Computed values

Task: estimate the HSE06 result for Cs3PaO4 (C2).
Answer: calculated electronic band gap 1.9 eV

Q: What does r2SCAN+U give for Mn2HF3 (P21)?
A: The transport spin polarization for the optimal current direction is 0.0 %, the maximum altermagnetic spin splitting is 0.00 eV, the average AM spin splitting is 0.000 eV and the energy gain of the most stable altermagnetic configuration over the lowest non-altermagnetic one is 0.0 meV per magnetic atom.

Task: estimate the r2SCAN+D4 result for monoclinic P2 S8 (C2/c).
Answer: crystal density 2.18 g/cm3 and formation energy ΔE_cp relative to the most competing phases 88 meV atom⁻¹

Task: estimate the r2SCAN+U result for orthorhombic Cr1 Li1 Mn1 O4 (Imma).
Answer: volume 10 Å3/atom

Q: What does r2SCAN give for tetragonal Cl4 F1 Pa1 (I4/m)?
A: The total magnetic moment per atom is 0.0 μ_B/atom.

Task: estimate the HSE06 result for chalcopyrite CuBSe2 (I-42d).
Answer: calculated electronic band gap 2.4 eV

Experiment gives RbPO3 (P21/c) a formation enthalpy of -1237 kJ/mol (298.15 K, National Bureau of Standards evaluation of decomposition pressures).
Task: estimate the HSE06 result for RbPO3 (R3m).
Answer: heat of formation -2.3 eV/atom

Q: What does r2SCAN+rVV10 give for triclinic P1 S3 Tl2 (P1̄) (spin-unpolarized)?
A: The K_0 is 21 GPa.

Task: estimate the PBE result for NaBaUTe3 (C2/m).
Answer: heat of formation -1.1 eV/atom

Q: What does r2SCAN+rVV10 give for orthorhombic Mg1 Mn4 Ni5 (Cmmm)?
A: The maximum magnetic moment on an individual atom is 3.55 Bohr magnetons, the J_s is 0.06 T, the absolute DOS spin polarization at E_F is 51 % and the energy of the lowest non-ferromagnetic order relative to the ferromagnetic state is -198 meV per magnetic atom.

Q: What does scattering in proportion to the density of states in r2SCAN give for monoclinic Cs1 Sn1 (C2/c) (temperature: 300, doping: 20)?
A: The thermopower at 300 K for electron doping of 10²⁰ cm⁻³ in the DOS scattering model is -47 uV/K and the p-type Seebeck coefficient S (10²⁰ cm⁻³, 300 K, DOS-proportional scattering) is 211 uV/K.

In the lab, PtBr2 (phase not stated) shows a formation enthalpy of -82 kJ/mol (298 K).
Task: estimate the r2SCAN+rVV10 result for PtBr2 (Immm).
Answer: heat of formation -0.2 eV/atom